First-principles data

At the PBE+D3(BJ) level, the (11-20) surface of CdZnSe2 [P3m1] (8.4 Å film) shows a calculated band gap of 1.7 eV. Experiment gives bulk CdZnSe2 (alloy, F-43m) a band gap of 2.1 eV (experimental value quoted from Adachi's 2009 compilation).
At the DFT (r2SCAN) level, Li₃PSeS₃ [No. 8] shows a calculated band gap of 2.9 eV.
According to hybrid DFT (HSE06), Cs₂NbSbW₂O₁₂ [No. 12] has a calculated band gap of 4.3 eV.
At the DFT-PBEsol level, the (11-20) surface of wurtzite GaSb [P63mc] (4.3 Å film) shows a calculated band gap of 1.2 eV. As measured, GaSb (P63mc) has a band gap of 0.84 eV (nanostructure, monochromated valence EELS onset).
According to DFT-PBEsol, the (001) surface of α-cristobalite silica [No. 96] (film 8.8 angstroms in thickness) has a calculated band gap of 3.6 eV. In experiments on bulk SiO2 (phase not stated), the band gap is 8.8 eV (approximate value).
According to GFN1-xTB (tight binding), ordered W₀.₅Mo₀.₅Se₂ [No. 187] has a calculated band gap of 1.1 eV. In the lab, W0.5Mo0.5Se2 (monolayer, P63/mmc) shows an optical gap of 1.57 eV (monolayer, 300 K, photoluminescence).
At the HSEsol level, the (11-20) surface of Sn₂GeSeTe₂ [No. 156] (film 8.5 angstroms in thickness) shows a calculated band gap of 1.1 eV.
At the hybrid DFT (HSE06) level, a 2D form of Sn₂TiS₃Se₃ [No. 146] (1-layer) shows a calculated band gap of 0.8 eV.
According to DFT-PBE, the (10-10) surface of hcp Zn [P63/mmc] (9.2 Å film) has a calculated band gap of 0.0 eV. Experiment gives bulk Zn (P63/mmc) a band gap of 0 eV (a metal, no gap).
According to HSE06@PBE, Ga₅InP₃As₃ [No. 8] has a calculated band gap of 1.5 eV.
At the vdW-DF-cx level, a sheet of WSSe [R3m] (2 layers) shows a calculated band gap of 1.0 eV. In experiments on WSSe (R3m), the optical gap is 1.77 eV (film, 1 layer, 295 K, micro-photoluminescence peak).
At the HSE06@PBE level, the (100) surface of beta-gallium(III) oxide (film 17.7 angstroms in thickness) shows a calculated band gap of 4.2 eV. When bulk Ga2O3 (β, C2/m) is measured, the optical gap is 4.7 eV (single crystal, (100) face, UV transmission).
According to DFT (LDA), the (010) surface of Al5InN6 [C2/m] (4.4 Å film) has a calculated band gap of 0.0 eV.
According to PBEsol+D3, a 2D form of BiSbSeTe₂ [No. 160] (1-layer) has a calculated band gap of 0.8 eV.
At the DFT-PBEsol level, the (10-10) surface of CuRu [No. 166] (film 3.8 angstroms in thickness) shows a calculated band gap of 0.0 eV.
At the DFT-PBEsol level, B1 yttrium nitride (remark: doubtful: the gap is so narrow that the bands may be crossed or inverted) shows a calculated band gap of 0.1 eV. Experimentally, it has a band gap of 1.5 eV.